r2SCAN meta-GGA gives Ni4Mo in I4/m, No. 87 a lattice parameter along the a axis of 5.671 Å, a lattice parameter c of 3.521 Å, a calculated density of 9.699 g/cc, an average distance from each atom to its closest neighbor of 2.507 Å and a shortest nearest-neighbor distance of 2.505 Å. In experiments on Ni4Mo (I4/m), a = 5.724, c = 3.564 Å (tetragonal, X-ray diffraction).
r2SCAN meta-GGA predicts that O substituting for N in ZrTiN in Pmn21 (1 in 8) has an energy of substitution of -1.63 eV.
HISS predicts that the Na_Hf defect in Ta3HfC2 in P-3m1, No. 164 (16.7% Na substitution) has a DOS near EF (about ±0.4 eV) of 0.277 states/eV per atom.
DFT (PBEsol) gives ordered In0.2Al0.8P0.2As0.8 in Cm, No. 8 (remark: doubtful) an electron effective mass m* of 0.33 m_0.
DFT (PBEsol) gives the Ca_i^× defect in Al4InPt3Ca2 in P-4m2, No. 115 (supercell of 30 atoms) a DOS near EF (about ±0.4 eV) of 0.458 states/eV per atom.
DFT (PBEsol) predicts that the ordered Ga0.6Al0.4As (1 0 0) surface in I-4m2, No. 119 (film 6.0 angstroms in thickness) has an ionisation energy of 5.14 eV.
DFT-LDA predicts that the Ru_Ir defect (next to 3 Al and 6 Th) in AlIrTh in P31m, No. 157 (1/9 substitution) (remark: doubtful: it includes the strain energy of another functional's geometry) has an energy of substitution of 0.98 eV.
r2SCAN+D3(BJ) predicts that a neutral La interstitial in La2H2Cl3I in P3m1 (32-atom cell) has a calculated energy separation between the highest filled and lowest empty states of 0.000 eV.
DFT (PBEsol) predicts that Au2SiSb5Se6 in P1, No. 1 (dopants on nearby sites) (remark: doubtful: the reference from which the result counts may be unsound) has a pair interaction energy (negative = attractive) of -0.102 eV.
r2SCAN meta-GGA gives TiHf2C2 in C2/m, No. 12 an E_f of -0.92 eV atom⁻¹.
HSEsol gives the (100) surface of MgZnSe2 in Pmn21 (8.2 Å film) an ionisation energy of 6.65 eV.
DFT (PBEsol) predicts that the NiIr (1 0 0) surface in I4_1/amd, No. 141 (film 3.6 angstroms in thickness) has a work function Φ of 5.41 eV.
r2SCAN meta-GGA gives ordered In1.25Ga0.25Al0.5NP in Pm, No. 6 a mixing energy relative to Ga3AlN2P2 and In3AlN2P2 in the R3m structure of -41.18 meV atom⁻¹.
r2SCAN meta-GGA gives AlTa2HfC4 in P1, No. 1 a DOS near EF (about ±0.4 eV) of 0.168 states/eV per atom.
HSE06 hybrid DFT predicts that the (0001) surface of Bi3Se3O in P63/m (12.1 Å film) has a DOS near EF (about ±0.2 eV) of 0.317 states/eV per atom.
HSE06 hybrid DFT predicts that the (110) surface of Ta8Ru in I4/mmm (20.7 Å film) (remark: doubtful: it includes the strain energy of another functional's geometry) has a surface formation energy of 2.80 J m⁻².
r2SCAN meta-GGA predicts that Ti12Zr6O in R-3m, No. 166 has an E_f of -0.27 eV atom⁻¹.
DFT-LDA predicts that the C_P defect (8-fold site) in Cd2Sr3P4 in C2/m, No. 12 (1/16 substitution) (remark: doubtful: it includes the strain energy of another functional's geometry) has an energy of substitution of 3.69 eV.
BEEF-vdW predicts that the (100) surface of LaTaGe in P4/nmm (8.1 Å film) has a DOS near EF (about ±0.2 eV) of 0.895 states/eV per atom.
r2SCAN meta-GGA gives a (001) film of Ca4Sn2N (about 7 Å thick (on the ordered crystal's own axes), with Cd for the outermost Ca) a work function Φ of 4.44 eV.
HSE06 hybrid DFT predicts that the orthorhombic AlPdY (0 0 1) surface (film 3.8 angstroms in thickness) has a calculated bandgap energy of 0.00 eV.
r2SCAN meta-GGA gives the Pt_Al^× defect in AlPt6Sc in P4/mmm, No. 123 (32-atom supercell, referenced to the pure elements) a formation energy E_f of 3.53 eV.
DFT (PBEsol) gives SnZr6Mg in P-6m2, No. 187 an E_f of -0.22 eV atom⁻¹.
PET-OMAD-S (machine-learned potential) gives the AgPt8 (1 0 0) surface in I4/mmm, No. 139 (film 10.1 angstroms in thickness) a surface formation energy of 2.06 J m⁻².
v2-sregTM predicts that SnTi2NbS8 in C2, No. 5 has a calculated bandgap energy of 0.00 eV.
HSE06 hybrid DFT predicts that ST12 Si has a V/N of 18.0 Å³ per atom. Experiment gives Si (Fd-3m) a volume of 20.02 Å³/atom (diffraction).
DFT (PBEsol) predicts that Co3Zr2Hf in P-3m1, No. 164 (remark: doubtful) has a DOS near EF (about ±0.4 eV) of 0.999 states/eV per atom and a spin polarisation of the electronic states near the Fermi level of -2.84 %.
PET-OMat-S (machine-learned potential) gives ZnLaAsN in R3m, No. 160 an elastic stiffness coefficient c44 of 31.41 GPa, a Poisson's ratio (Hill) of 0.353, a longitudinal wave speed cL in a polycrystal of 4.046 km s⁻¹, an isotropic aggregate VS of 1.928 km s⁻¹ and a θD^el of 233.9 K.
PET-OMAD-S (machine-learned potential) predicts that Ag4HfMg5 in P4/mmm, No. 123 (remark: without LO-TO splitting) has a highest optical phonon frequency at Γ of 238 cm^-1.
r2SCAN meta-GGA predicts that the ScCsS2 (11-20) surface in P6_3/mmc, No. 194 (film 9.6 angstroms in thickness) has an ionisation energy of 4.08 eV.
SG4 predicts that the As_Pd defect in PdTa in P4/nmm, No. 129 (1/16 substitution) has a DOS near EF (about ±0.4 eV) of 0.652 states/eV per atom.
MS-B86bl gives Mo3Nb3CN5 in P3m1, No. 156 a DOS near EF (about ±0.4 eV) of 0.445 states/eV per atom.